r2SCAN run on AuScS2 (01-12) surface (R-3m, No. 166) finished: ionization energy = 6.0 eV
r2SCAN run on Zn2SiS4 (I-4) finished: shear modulus of elasticity = 33 GPa, E-modulus = 82 GPa
r2SCAN run on MnCo5Ga6 (Immm) finished: highest magnetic moment on any atom = 3.36 μB, spontaneous magnetization = 0.00 T, absolute spin polarisation at the Fermi level = 0.00 %, energy by which FM order is favored over the best competing order = -17 meV per magnetic atom
r2SCAN run on Ca6SnO8 (Fm-3m, No. 225) finished: ρ = 3.75 g cm⁻³, decomposition energy (negative if stable) = 14 meV atom⁻¹, E_coh = 5.54 eV atom⁻¹
AMSET (on HSE06's bands) run on Bi3InSe6 (P21/m, No. 11) finished: electron mobility (μ_e) in the PD = 44.8 cm2/V·s, μ_h (photodiode) = 21.6 cm2/V·s
r2SCAN run on Fe2NiAl (F-43m) finished: ρ = 7.06 g cm⁻³, decomposition energy (negative if stable) = 50 meV atom⁻¹, E_coh = 4.68 eV atom⁻¹, density of states at the Fermi energy = 0.31 per eV per atom
HSE06+D3 run on CdZn3S4 (P-43m, No. 215) finished: theoretical E_gap = 3.0 eV [lab value: Cd0.25Zn0.75S (alloy, P63mc): band gap 3.2 eV (film, optical absorption)]
r2SCAN+rVV10 run on AgCuZnGeTe4 (114) surface (I-4, No. 82) finished: surface formation energy = 0.5 J/m²